{"compound": "dicalcium cuprate (Ca2CuO3)", "space_group": "Immm", "method": "r2SCANh", "spin moment of copper [μ_B]": 0.60, "expt.": "ordered moment 0.09 μB (quasi one-dimensional corner-sharing Cu-O chain structure, single crystal, for Cu, zero-field muon spin relaxation)"}
{"compound": "copper aluminate spinel", "method": "B3LYP", "spin moment of copper [μ_B]": 0.75}
{"compound": "monoclinic copper(II) fluoride", "method": "vdW-DF3-opt2", "spin moment of copper [μ_B]": 0.61, "expt.": "ordered moment 0.75 μB (for Cu, at 1.9 K, by neutron diffraction, on a powder)"}
{"compound": "cesium tetrachlorocuprate (Cs2CuCl4)", "space_group": "Pnma", "method": "optB86b-vdW", "spin moment of copper [μ_B]": 0.49}
{"compound": "CaCuP2O7", "space_group": "P21/c", "method": "r2SCAN+D3", "spin moment of copper [μ_B]": 0.72}
{"compound": "haydeeite (Cu3Mg(OH)6Cl2)", "method": "BEEF-vdW", "spin moment of copper [μ_B]": 0.63}
{"compound": "rubidium tetrachlorocuprate (Rb2CuCl4)", "space_group": "Cmce", "method": "r2SCAN0", "spin moment of copper [μ_B]": 0.71}
{"compound": "Sm-211 (BaSm2CuO5)", "method": "HSE06+D3", "remark": "4f moments left out", "spin moment of copper [μ_B]": 0.71}
{"compound": "CuCd(SeO3)2", "space_group": "P21/c", "method": "optB88-vdW", "spin moment of copper [μ_B]": 0.59}
{"compound": "copper vanadium sulfide (CuV2S4)", "space_group": "Fd-3m", "method": "PBE", "spin moment of copper [μ_B]": 0.00, "spin moment of vanadium [μ_B]": 1.14}